DFT results

According to rev-vdW-DF2, a free-standing 2D crystal of GeSb₂STe₃ in No. 160 (1L) has a ΔH_f of -0.13 eV atom⁻¹. At the GGA-PBE level, a (112̄0) slab of Ca₃SSe₂ in No. 187 (6.1 Å thick film) shows an E_surf of 0.75 J m⁻². At the HSE level, P incorporated on the Te sublattice (next to 1 Mg and 3 Zn) in MgZn₂Te₃ in No. 156 (dopant: P, 8.33%) (remark: doubtful) shows a M_tot per cell of 0.495 μB and a maximum atom-resolved spin moment of 0.043 μB. According to GGA-PBEsol, a (110) slab of AgCuO₄ in No. 74 (4.1 Å thick film) has a WF of 7.45 eV. At the PET-OMat-S (machine-learned potential) level, Mn₂IrPt in No. 12 (remark: not the ground state) shows an incompressibility of 262 GPa. According to GGA-PBE, the (11-20) surface of GaSe in P63/mmc (5.8 Å film) has a WF of 5.04 eV. In the lab, GaSe (P-6m2) shows a work function of 5.2 eV (ultraviolet photoemission in ultrahigh vacuum). According to rigid-ion Morse (force field), a (001) slab of rutile TiO₂ in No. 136 (7.4 Å thick film) has an E_surf of 2.25 J m⁻². In experiments on TiO2 (rutile, P42/mnm), the mean surface energy is 2.2 J/m² (calorimetry). At the GGA-PBEsol level, a neutral Nb vacancy in NbW3Mo3 in R3m (28-atom cell, from the pure elements) shows a defect formation enthalpy ΔH_f of 4.00 eV. At the HSE level, Al incorporated on the Mo sublattice (site 4 of 4) in Mo₂S₂SeTe in No. 156 (1/12 substitution) shows a calculated electronic gap between occupied and empty levels of 0.000 eV. At the GGA-PBEsol level, Na5MgAg2O4 in C2 (close pair) (remark: doubtful: the reference from which the result counts may be unsound) shows a pair interaction energy E_int (negative values indicate attraction) of -0.106 eV. According to PBE0@PBE, a (112̄0) slab of LiInO₂ in No. 166 (6.4 Å thick film) has a CBM depth below vacuum of 3.38 eV. According to BLYP, Pd₅CdSe in No. 123 has a DOS near E_F (about ±0.4 eV) of 0.362 states/eV per atom. According to GGA-PBE, a neutral Si vacancy defect (site 2 of 4) in Sn₂Si₄C₅Ge in No. 6 (24-atom supercell) has a DOS near E_F (about ±0.4 eV) of 0.146 states/eV per atom. According to r²SCAN, a neutral Li vacancy in LiNO3 in R-3c (30-atom cell) has a M_tot per cell of 1 μB and a maximum atom-resolved spin moment of 0.043 μB. At the GGA-PBEsol level, A15 Mo₃Ga in No. 223 shows a DOS near E_F (about ±0.4 eV) of 0.444 states/eV per atom. According to r²SCAN, Sn₄As₃ in No. 166 has a DOS near E_F (about ±0.4 eV) of 0.305 states/eV per atom.